DFT results

With MACE-MPA-0 (machine-learned potential), we obtain for ordered PbZr0.5Ti0.5O3 (space group Fm-3m) (pressure: 5 GPa) a cell volume per atom of 13.3 A^3/atom.

With vdW-DF-cx, we obtain for L12 ScAl3 a compression modulus of 88 GPa. Experiment gives ScAl3 (Pm-3m) a bulk modulus of 91.5 GPa (L12 ordered cubic, 298 K).

Calculations on MnCoNi6 (space group P4/mmm) ((001) in-plane biaxial strain of +1.6%) with r2SCAN meta-GGA yield a DOS near EF (about ±0.2 eV) of 0.897 states/eV per atom, a degree of spin polarisation around EF of -65.80 % and a largest atomic spin magnetic moment of 3.650 μB.

With GGA-PBE, we obtain for cubic BaTiO3 ((110) in-plane biaxial strain of +2.4%) a strain energy of 15.12 meV/atom and an average in-plane stress (σxx + σyy)/2 (tensile > 0) of 7.635 GPa.